Simulation summary

At the rev-vdW-DF2 level, W2S3Se [No. 25] (+2% strain applied along the [001] axis) shows a calculated lowest direct band-gap energy E_dir of 1.249 eV.
According to WC, MoSn2 [No. 180] has a calculated lowest direct band-gap energy E_dir of 0.347 eV.
As measured, GaP (zincblende, F-43m) has a smallest direct gap of 2.78 eV (300 K). At the GW (G₀W₀@PBE) level, gallium(III) phosphide (GaP) [No. 166] shows a calculated lowest direct band-gap energy E_dir of 1.865 eV.
According to DFT-PBEsol, AgBiO2 [No. 12] has a calculated lowest direct band-gap energy E_dir of 1.875 eV.
In the lab, unstrained SnO (P4/nmm) shows a smallest direct gap of 2.27 eV. According to LDA (VWN), stannous oxide (SnO) [No. 31] (-2% strain applied along the [001] axis) has a calculated lowest direct band-gap energy E_dir of 1.909 eV.
In experiments on Sr2MgMoO6 (I4/m), the band gap is 2.7 eV (powder, diffuse reflectance). At the HSEsol level, cubic strontium magnesium molybdenum oxide shows a calculated lowest direct band-gap energy E_dir of 3.356 eV.
At the DFT-HSE06 level, CdZnO2 [No. 156] (-0.75% (0001) biaxial strain) shows a calculated lowest direct band-gap energy E_dir of 1.450 eV.
At the B3LYP level, TaNbAs2P2 [No. 8] (remark: doubtful: the step to a band edge, which was taken from another method's bands, may not hold here) shows a calculated lowest direct band-gap energy E_dir of 0.783 eV.
When TiO2 (anatase, I41/amd) is measured, the smallest direct gap is 3.5 eV. At the GW (G₀W₀@PBE) level, titania (TiO2) [No. 137] shows a calculated lowest direct band-gap energy E_dir of 3.854 eV.
Experiment gives unstrained Cs3Sb2Cl9 (orthorhombic beta phase, Pnma) an optical gap of 2.98 eV (UV-vis diffuse reflectance). At the PBE0@PBE level, α-caesium antimony chloride [No. 150] (-0.75% (11-20) biaxial strain) shows a calculated lowest direct band-gap energy E_dir of 3.836 eV.
At the DFT-PBE level, half-Heusler ZrCoSb [F-43m] shows a calculated lowest direct band-gap energy E_dir of 1.749 eV.
According to DFT-PBEsol, PbCdGeTe4 [I-4] has a calculated lowest direct band-gap energy E_dir of 0.861 eV.
At the DFT-HSE06 level, InCl [Cmcm] shows a calculated lowest direct band-gap energy E_dir of 1.567 eV.
As measured, AgNbO3 (Pbcm) has a band gap of 2.8 eV (polycrystal, UV-vis absorption). At the GW (G₀W₀@LDA) level, cubic silver niobium oxide shows a calculated lowest direct band-gap energy E_dir of 2.915 eV.
In experiments on LaCoO3 (rhombohedral distorted perovskite, R-3c), the band gap is 0.6 eV. At the DFT-r2SCAN level, lanthanum cobalt oxide (LaCoO3) [No. 74] (spin-paired calculation) shows a calculated lowest direct band-gap energy E_dir of 0.476 eV.
According to PBE+D3, GaAl3P2As2 [No. 160] has a calculated lowest direct band-gap energy E_dir of 1.578 eV.